Simulation summary

gadolinium tantalum carbide (GdTa₄C₅) (C2/m)
functional: r2SCAN
formation enthalpy: -0.60 eV atom⁻¹

Ba-Rh-Zn compound BaRh₂Zn (R-3m)
functional: r2SCAN
D_calc: 8.87 g cm⁻³
energy relative to competing phases: 35 meV atom⁻¹
cohesive energy: 3.92 eV atom⁻¹
N(E_F): 0.55 per eV per atom

Li3NiF6 (P1)
functional: r2SCAN+U
D_calc: 3.39 g cm⁻³
energy relative to competing phases: 12 meV atom⁻¹

ScCrF5 (C2/c)
functional: r2SCAN+U+rVV10
D_calc: 3.23 g cm⁻³
energy relative to competing phases: 36 meV atom⁻¹

Cr2SiO6 (P42/mnm)
functional: PBE
volume: 9.0 Å³ per atom

NbO2 (P21/c)
functional: PBE
volume: 10.9 Å³ per atom
experiment: NbO2 (I41/a): volume = 11.72 Å³/atom (diffraction)

La2PHBr2 (P3m1), no spin
functional: r2SCAN+rVV10
formation enthalpy: -1.81 eV atom⁻¹

Ti-Fe-Ga compound TiFe₆Ga₆ (Immm)
functional: r2SCAN
formation enthalpy: -0.21 eV atom⁻¹

Mn3F8 (C2/m)
functional: r2SCAN+U+rVV10
volume: 13.2 Å³ per atom

KAgFe2Te4 (P2)
functional: r2SCAN
net spin moment: 0.00 μB/atom

NiVSiO₅ (Cc)
functional: r2SCAN+U
formation enthalpy: -2.37 eV atom⁻¹

cesium strontium iodide (Cs₂SrI₄) (I4/mmm)
functional: r2SCAN+rVV10
formation enthalpy: -1.82 eV atom⁻¹